DFT results

| Crystal | Space group | System | Method | V/N [A^3/atom] | lab value |
|---|---|---|---|---|---|
| K2SeO | P63mc | - | DFT (LDA) | 22.7 | - |
| CoGe | Pm-3m | - | WC | 12.1 | - |
| Y2InN3 | Immm, no. 71 | - | PET-OMat-S+D3(BJ) (machine-learned potential) | 13.9 | - |
| B2 ScRh | - | - | PET-OMat-S (machine-learned potential) | 16.9 | volume = 16.45 Å³/atom (diffraction) |
| Ge3Si5 | Pmm2 | +3% biaxial strain in the (001) plane | Tersoff (force field) | 21.6 | - |
| h-BN | P63/mmc | -3% biaxial strain in the (0001) plane | DFT (LDA) | 8.2 | unstrained BN (P63/mmc): volume = 9.04 Å³/atom (diffraction) |
| TaNbCo6 | P4/mmm, no. 123 | at a pressure of 16 GPa | PET-OMAD-S (machine-learned potential) | 10.9 | - |
| Sn5Si3 | P-43m, no. 215 | - | GFN1-xTB (tight binding) | 29.0 | - |